DFT results

PET-OMat-S (machine-learned potential) predicts that CoPt₂Cu₂Al (Fmm2) has a lowest optical phonon frequency at Γ (imaginary shown as negative) of -103.6 cm^-1.

SevenNet-l3i5 (machine-learned potential) gives Mn7CuN2 (P4/mmm) a mean atomic volume of 10.7 Å^3/atom.

DFT (r2SCAN) gives Ag₂Cu₇ (Immm) a N(E) within ~0.2 eV of E_F of 0.266 states/eV per atom, a Hill-averaged shear modulus G_H of 35.24 GPa, a VRH-averaged elastic modulus E of 97.45 GPa, an isotropic Poisson ratio (VRH) of 0.383, a longitudinal wave velocity of the polycrystalline aggregate of 4.418 km/s and a polycrystalline transverse sound velocity of 1.925 km/s.

PET-OMat-S (machine-learned potential) gives Sc3Pt4Zn2 (C2/m) a formation enthalpy of -0.98 eV atom⁻¹.

PET-OMat-S (machine-learned potential) gives Ag₂VCl₅Br (I4mm) a formation enthalpy of -0.90 eV atom⁻¹.

DFT (r2SCAN) gives WTiSn₂Se₈ (C2/m) (remark: doubtful: the average over energy may be far from the value at the Fermi level itself, and can even change the other way) a N(E) within ~0.4 eV of E_F of 0.456 states/eV per atom.

hybrid DFT (HSE06) gives Pt₅ZnSi (P4/mmm) a formation enthalpy of -0.63 eV atom⁻¹.

DFT-PBEsol predicts that CdSnSTe (Cm) (at 3 GPa) has a longest S bond length in the first coordination shell of 2.892 Å and a relative volume change of -4.628 %.

hybrid DFT (HSE06) gives foordite (SnNb₂O₆) a theoretical E_gap of 2.50 eV. In the lab, it shows a band gap of 2.3 eV.

DFT-PBEsol gives La₂Y₃PdPt (P1̄) (-0.75% biaxial strain in the (001) plane) a mean atomic volume of 26.8 Å^3/atom.

PBE0 predicts that bromoform (CHBr3) (P63) (at 8 GPa) has a theoretical direct band gap of 5.304 eV.

DFT (LDA) predicts that Mg₂PbCl₆ (P3̄1m) (+3% biaxial strain in the (0001) plane) has a theoretical direct band gap of 3.848 eV.